Computed values

formula & symmetry & system & theory & volume [Å^3/atom] & expt. \\
\hline
CuAl2 & C2/m & - & PBE & 14.6 & CuAl2 (I4/mcm): volume = 14.96 Å³/atom (diffraction) \\
InGa2As2Sb & P3m1 & -1% biaxial strain in the (10-10) plane & MACE-MPA-0 (machine-learned potential) & 27.5 & - \\
Al12P6As3BiSb2 & P1 & - & PET-OMat-S+D3(BJ) (machine-learned potential) & 23.0 & - \\
NbMnB4 & Pmmm & +3% uniaxial strain along [010] & PBEsol & 8.5 & - \\
ordered GaSe0.75S0.25 & P-6m2 & - & PET-MAD-S 1.6+D3(BJ) (machine-learned potential) & 23.6 & - \\
FeCrBSb & Pmn2_1 & - & PBE & 13.8 & - \\
MoHfN2 & P-6m2 & uniaxial strain ε = -0.8% along [1-100] & PBEsol & 12.3 & - \\
zinc-blende ZnS & F-43m & (001) biaxial strain, ε = +3% & PET-OMat-S (machine-learned potential) & 20.7 & unstrained ZnS (F-43m): volume = 19.78 Å³/atom (diffraction) \\